Simulation summary

| Crystal | Space group | Functional | Volume [Å³ per atom] | observed |
|---|---|---|---|---|
| cubic Laves phase LuIr2 | - | r²SCAN | 17.3 | volume = 17.18 Å³/atom (diffraction) |
| La3SbN2 | P2_1/m, No. 11 | r²SCAN | 26.2 | - |
| TiGe2O6 | P42/mnm | r²SCAN | 9.7 | - |
| Na3HgF6 | R3, No. 146 | vdW-DF-cx | 15.0 | - |